DFT results

trigonal Ba4 Nb2 O9 (P321, trigonal) by r2SCAN meta-GGA => magnetization M 0.0 Bohr magnetons per atom
tetragonal As4 Be1 Si2 Zn1 (I$\bar{4}$, tetragonal), temperature: 300 by GGA-PBEsol => phonon contribution to the thermal conductivity along c at 300 K (Peierls–Boltzmann equation, GGA-PBEsol) 31.70 W/mK
CdSnGeAsP (P1) by Boltzmann equation in r2SCAN+rVV10 (remark: without scattering by electrons) => max/min LTC anisotropy at 300 K (DFT-r2SCAN + BTE) 1.60, lowest directional κ$_L$ at 300 K (r2SCAN, phonon BTE) 2.45 W/mK, lattice thermal conductivity (κ$_{xx}$ + κ$_{yy}$ + κ$_{zz}$)/3 at 300 K (r2SCAN, BTE) 3.29 W/mK
gamma-LiAlO$_2$ by r2SCAN meta-GGA => modulus of elasticity in shear 55 GPa, E 139 GPa
orthorhombic Au1 K2 P1 (Cmcm, orthorhombic) by phonons at Γ and the response to a field (r2SCAN) => total (electronic + ionic) dielectric constant passed to AMSET 12.0, effective phonon energy for polar optical scattering 18 meV
cubic As (Im$\bar{3}$m, cubic) by r2SCAN meta-GGA => magnetization M 0.0 Bohr magnetons per atom
ZnZrNb2O8 (P2) by HSE06 hybrid DFT => calculated smallest direct band-gap energy E$_g$,dir 5.02 eV, calculated band gap with SOC 4.96 eV, volumetric mass density 5.60 g/cm3, signed distance to the hull of all other phases (positive above) 13 meV atom⁻¹
beta-NaFeO2-type LiGaS$_2$ by Boltzmann equation in r2SCAN => r2SCAN BTE coherent share of κ$_{lat}$ at 300 K 1.24 %, max/min LTC anisotropy at 300 K (DFT-r2SCAN + BTE) 1.26, lattice thermal conductivity along the least conductive direction at 300 K (r2SCAN) 10.7 W/mK, average frequency-normalised phonon linewidth at 300 K (Boltzmann transport, r2SCAN) 0.88 %, lattice thermal conductivity (κ$_{xx}$ + κ$_{yy}$ + κ$_{zz}$)/3 at 300 K (r2SCAN, BTE) 11.96 W/mK; vs lab value: thermal conductivity 8.44 W/(m K) (along a, 296.5 K, laser flash)